When HfZr5N2 (C2) is calculated with HSE06, the volume per atom is 18 A^3/atom. When BaGaAlSe4 (P4/nbm) is calculated with PET-OMat-S (machine-learned potential), the volume per atom is 30 A^3/atom. We ran PBEsol on tetragonal thallium indium ditelluride (at a pressure of 1.5 GPa) and found that its volume per atom is 30 A^3/atom. Measurements on TlInTe2 (I4/mcm) at ambient pressure find a volume of 32.38 Å³/atom (diffraction). When In2AlPAs2 (Cm) is calculated with PBEsol, the volume per atom is 25 A^3/atom.